- BaSrGe2N4 in I-4: MACE-MPA-0 (machine-learned potential) E_form -0.53 eV per atom
- triclinic ordered Sn0.5Si2.5Ge2C in P1, neutral Sn on the Si site (site 5 of 5), 24 atoms per supercell: DFT (r2SCAN) mean density of states in a window of roughly ±0.4 eV centred on E_F 0.171 states/eV per atom
- trigonal Pt2Al3 in P-3m1, Co replacing Al (6-fold site), site fraction 1/18: HISS mean density of states in a window of roughly ±0.4 eV centred on E_F 0.176 states/eV per atom, spin polarization near the Fermi level -2.77 %, total spin magnetic moment of the cell 2.428 μB, maximum site-projected spin moment 2.203 μB
- (110) monoclinic NaLiZnSe2 surface in C2/m, 7.6 Å thick film: SevenNet-l3i5 (machine-learned potential) γ_surf 0.46 J/m^2
- YAuGa6 in P4/mmm, neutral C interstitial, 32-atom cell, from the pure elements: DFT-PBEsol E_form 5.18 eV
- V2MoCo in Fm-3m, neutral Mo vacancy, 32-atom cell, from the pure elements: r²SCAN+rVV10 E_form 2.08 eV
- trigonal TiSnPt2Se8 in P3m1, neutral Ti on the Pt site (site 1 of 2), 36 atoms per supercell: optB88-vdW mean density of states in a window of roughly ±0.4 eV centred on E_F 0.303 states/eV per atom
- (0001) hexagonal TaSn2 surface in P6222, 7.4 Å thick film: DFT (r2SCAN) mean density of states in a window of roughly ±0.2 eV centred on E_F 1.052 states/eV per atom
- tetragonal Cs2TeCl4I2 in I4/mmm: r²SCAN+D3(BJ)-ATM volume per atom 36.6 Å³/atom
- tetragonal MnFe3Ni2 in P4mm: DFT-PBEsol E_form 0.12 eV per atom
- orthorhombic ferrosoferric oxide in Amm2, Be replacing Fe (site 1 of 2), site fraction 1/18: r²SCAN+rVV10 energy of substitution -1.90 eV
- In2GaBP4 in Pm, neutral Li interstitial, 32-atom cell: hybrid DFT (HSE06) (remark: doubtful) total spin magnetic moment of the cell 1 μB
- HfSHBr, 2D slab: LAK calculated widest band gap in the vicinity of the Fermi level 2.991 eV, calculated highest occupied to lowest unoccupied eigenvalue gap 2.991 eV
- orthorhombic CuRhSiS4 in Imma, neutral Si interstitial, 56-atom cell, chemical potentials of the pure elements: r²SCAN+D3(BJ)-ATM+SOC (remark: doubtful: it includes the strain energy of another functional's geometry) E_form 2.92 eV
- (010) orthorhombic Mg2Ir2Al surface in Immm, 8.3 Å thick film: PET-MAD-S 1.6 (machine-learned potential) γ_surf 2.28 J/m^2
- monoclinic Ca2RuRhO6 in C2/m: WC mean density of states in a window of roughly ±0.2 eV centred on E_F 0.695 states/eV per atom, maximum site-projected spin moment 0.000 μB
- (100) orthorhombic ordered CdS0.6Se0.4 surface in Immm, 5.8 Å thick film: DFT-PBEsol work function Φ 5.01 eV
- Sr2CoTcO6 in I4/m, (100) surface, 5.5 Å film: hybrid DFT (HSE06) (remark: not the ground state) calculated VBM–CBM gap 1.60 eV
- triclinic BaAs2Te2Se6 in P-1: DFT (r2SCAN) CBM effective mass 0.69 m_0
- Ce2Fe2O3S2 in I4/mmm: DFT-PBEsol unit-cell parameter a 3.892 Å, c 16.21 Å, crystallographic density D_x 6.817 g/cm^3, ⟨d_NN⟩ 2.233 Å, shortest interatomic contact 1.946 Å [lab value: a = 4.012, c = 17.689 Å (powder X-ray diffraction)]
- Au6AgIn3 in P21/m: DFT-PBEsol shortest interatomic contact 2.730 Å
- cubic CrCu7 in Fm-3m, neutral Cr monovacancy, copper-rich, 32 atoms/cell: DFT (r2SCAN) E_form 1.33 eV
- rhombohedral GaAl6P6As in R3m, neutral F interstitial, 42-atom cell, chemical potentials of the pure elements: SevenNet-l3i5 (machine-learned potential) E_form -2.76 eV
- YB6 in Pm-3m, Cd substituting for Y, 1 in 8: DFT (r2SCAN) energy of substitution 4.72 eV